* Co2FeGe (#123): GGA-PBEsol C12 91.06 GPa, C13 197.5 GPa, C33 267.8 GPa, C44 127.6 GPa, largest local magnetic moment (spin contribution) 2.692 μB, magnetocrystalline anisotropy energy (positive for an easy axis) -0.050 meV/atom
* CoPt2Pd (P4/mmm): GGA-PBEsol C12 131.7 GPa, C13 191.6 GPa, C33 335.6 GPa, C44 116.6 GPa, largest local magnetic moment (spin contribution) 1.957 μB, orbital magnetic moment μ_L of the most magnetic species 0.052 μB
* PuGe2 (P6/mmm): r²SCAN (remark: not the ground state; doubtful: the cell isn't fully relaxed) C12 96.91 GPa, C13 38.88 GPa, C33 45.58 GPa, C44 7.67 GPa, largest local magnetic moment (spin contribution) 5.296 μB, Poisson's ratio (Hill) 0.441
* Heusler GaCo2Fe: GGA-PBEsol C12 182.7 GPa, C44 148.0 GPa, largest local magnetic moment (spin contribution) 2.764 μB, Poisson's ratio (Hill) 0.306, longitudinal acoustic velocity (polycrystalline average) 6.185 km s⁻¹, v_t (polycrystal) 3.270 km s⁻¹
* GaCo2Ge (#225): GGA-PBEsol C12 151.6 GPa, C44 59.75 GPa, largest local magnetic moment (spin contribution) 0.615 μB, Poisson's ratio (Hill) 0.359, longitudinal acoustic velocity (polycrystalline average) 5.405 km s⁻¹, v_t (polycrystal) 2.536 km s⁻¹
* CuCoIrTi (#216), lattice parameters set to TiIrCoAl values: r²SCAN C12 167.6 GPa, C44 98.76 GPa, largest local magnetic moment (spin contribution) 1.500 μB, Poisson's ratio (Hill) 0.381
* neptunium monoselenide (#225): LDA C12 2.96 GPa, C44 15.79 GPa, largest local magnetic moment (spin contribution) 3.456 μB, Poisson's ratio (Hill) 0.297 [observed: ordered moment = 1.3 μB (for Np)]
* manganese diboride (#191), lattice parameters set to NbB2 values: GGA-PBEsol C12 100.4 GPa, C13 -37.64 GPa, C33 30.89 GPa, C44 30.33 GPa, largest local magnetic moment (spin contribution) 2.832 μB, Poisson's ratio (Hill) 0.071 [observed: unstrained MnB2 (P6/mmm): ordered moment = 2.6 μB (for Mn, 77 K)]